Crystal & Space group & Case & Method & Remark & Result & expt. \\
\hline
InGa3BP5 & No. 160 & - & HSE & - & computed largest energy gap near the Fermi level 0.893 eV; computed energy separation between the highest filled and lowest empty states 0.893 eV & - \\
MgZn5S3Se3 & Pm & - & r²SCAN & - & computed largest energy gap near the Fermi level 2.288 eV; computed energy separation between the highest filled and lowest empty states 2.288 eV & - \\
ScNiF5 & C2/c & neutral Ni-on-Sc antisite, 28-atom cell & r²SCAN & not the ground state & computed largest energy gap near the Fermi level 2.225 eV; computed energy separation between the highest filled and lowest empty states 0.000 eV & - \\
La2MoO6 & No. 14 & substitutional vanadium on the molybdenum site, substitution level 1/4 & r²SCAN & - & computed largest energy gap near the Fermi level 2.155 eV; computed energy separation between the highest filled and lowest empty states 0.277 eV & undoped La2MoO6 (I-42m): band gap 3.65 eV (powder, absorption edge from reflection spectrum) \\
RbTe & No. 55 & Ca_Rb center, substitution level 1/16 & DSH & doubtful & computed largest energy gap near the Fermi level 1.872 eV & - \\
Sc2InAl3N6 & P-3m1 & neutral N interstitial, 48-atom cell & B1WC & - & computed largest energy gap near the Fermi level 1.305 eV; computed energy separation between the highest filled and lowest empty states 0.000 eV; net magnetic moment of the simulation cell (spin only) 1 μ_B; maximum local spin moment 0.229 μ_B & - \\
Ga6AlP3As4 & No. 44 & neutral Al_P center (site 3 of 3), supercell size: 28 atoms & HSE & doubtful: the moment doesn't fit the electron count, so bands are partly filled on this k-mesh & computed largest energy gap near the Fermi level 0.895 eV; computed energy separation between the highest filled and lowest empty states 0.000 eV; net magnetic moment of the simulation cell (spin only) 1 μ_B; maximum local spin moment 0.200 μ_B & - \\
PbCd2Se3 & No. 15 & neutral V_Se center (site 2 of 2), supercell size: 36 atoms & HSE & - & computed largest energy gap near the Fermi level 0.564 eV; computed energy separation between the highest filled and lowest empty states 0.000 eV & - \\